DFT results

Q: What does DFT-r2SCAN give for Na3BN2 in P21/c?
A: The hole mass (harmonic mean over directions) is 3.261 m_e.

Q: What does WC give for ZrSi5N8 in No. 82 (uniaxially strained by -0.8% along [100])?
A: The calculated smallest direct gap is 2.997 eV.

Task: estimate the WC result for TiS2 in No. 164 (uniaxially strained by +1.5% along [11-20]).
Answer: mean Fermi velocity 3.359 10⁵ m/s

Q: What does DFT-PBEsol give for bct Si in No. 139?
A: The lattice constant a is 6.644 Å, the lattice constant c is 3.838 Å, the density is 2.202 g/cm³ and the mean distance to the nearest neighbour is 2.340 Å.
Measurements on Si (cubic, Fd-3m) find a density of 2.33 g/cm³ (298 K).

Task: estimate the HSE06@PBE result for ordered In0.5Al0.5P in No. 156 (uniaxially strained by +1% along [1-100]).
Answer: calculated smallest direct gap 2.072 eV
In the lab, In0.5Al0.5P (zincblende random alloy, F-43m) shows a smallest direct gap of 2.6 eV (film, low-temperature optical absorption).

Task: estimate the DFT-PBE result for YSc3GaN5 in No. 160 (constrained to the YSc3InN5 lattice).
Answer: hole mass (harmonic mean over directions) 0.592 m_e

Q: What does DFT-PBE give for SnTiO3 in Pm-3m (on the lattice of SnZrO3)?
A: The calculated smallest direct gap is 1.364 eV.

Task: estimate the GLLB-SC result for SrI2 in Fm-3m (+1.5% biaxial strain in the (001) plane).
Answer: hole mass (harmonic mean over directions) 0.683 m_e